Simulation summary

When Sn2BiSbSe5 (space group Cm, monoclinic) is calculated with PBEsol, the formation energy is -0.34 eV/atom.
We ran LDA on hcp Ag (space group P63/mmc, hexagonal) (-1% equibiaxial strain in (11-20)) and found that its volume is 16.0 Å³/atom. In the lab, unstrained Ag (P63/mmc) shows a volume of 17.81 Å³/atom (diffraction).